First-principles data

PBE run on zincblende AlP, (110)-plane biaxial strain: +2.4%, cell clamped out of plane (remark: without LO-TO splitting) finished: highest Γ-point phonon frequency = 408 cm-1 [experiment: unstrained AlP (zincblende, F-43m): zone-centre TO phonon 440 cm⁻¹]
PBE run on Ti3Co3Ge2Si (space group P-62m), +0.5% biaxial strain in the (0001) plane finished: cell volume per atom = 14 Å³ per atom
r2SCAN run on Ag2 Al3 (space group P-3m1), -1.5% uniaxial strain parallel to [0001] finished: density of electronic states g(E) within roughly 0.2 eV on either side of the Fermi level = 0.266 states/eV per atom, strain energy = 2.179 meV atom⁻¹, uniaxial normal stress (compression negative) = -2.588 GPa
EAM (force field) run on Au1 Cu4 Pd3 (space group Pmm2) finished: softest optical mode frequency at q = 0 (negative if unstable) = 70.24 cm-1
PBE run on Ge1 O6 Si2 (space group C222), -0.8% uniaxial strain parallel to [001] finished: largest O–ligand distance in the first coordination shell = 1.744 Å, mean lateral strain ε_lat = 0.340 %
PBE run on Cu finished: mass per unit volume = 8.791 g/cm3, mean nearest-neighbour distance = 2.570 Å, a = 3.635 Å, mean distance d_avg of the 12 nearest atoms from the Cu site = 2.570 Å [experiment: density 8.96 g/cm³ (cubic, 298 K), a = 3.615 Å (face-centered cubic, 300 K)]
PBEsol run on In2 La1 O6 Sb1 (space group P-3m1) finished: electron effective mass = 0.66 m₀
PBEsol run on B1 SrTe, (001)-plane biaxial strain: +1.6%, cell clamped out of plane finished: direction-averaged hole mass mh (harmonic mean) = 0.336 m₀, strain energy = 5.335 meV atom⁻¹, avg. in-plane stress (+ = tension) = 1.395 GPa
PBEsol run on B2 HfRu (space group Pm-3m) finished: density of electronic states g(E) within roughly 0.2 eV on either side of the Fermi level = 0.234 states/eV per atom, average Fermi velocity = 7.144 10⁵ m/s, Voigt–Reuss–Hill shear modulus = 104.7 GPa, isotropic Young's modulus in the Voigt–Reuss–Hill (VRH) scheme = 270.1 GPa, elastic tensor component C11 = 400.3 GPa, elastic tensor component C12 = 121.9 GPa
PBE run on BaPSe3 (space group P21/c) finished: electron effective mass = 0.89 m₀
r2SCAN run on Zr2Ti2Pt3Si5 (space group C2), on the lattice of Zr2Ti2Ge3Si5 finished: mean nearest-neighbour distance = 2.573 Å, mean distance d_avg of the 14 nearest atoms from the Pt site = 2.957 Å
PBEsol run on Cu1 La2 O6 V1 (space group P4/mmm) finished: cell volume per atom = 12 Å³ per atom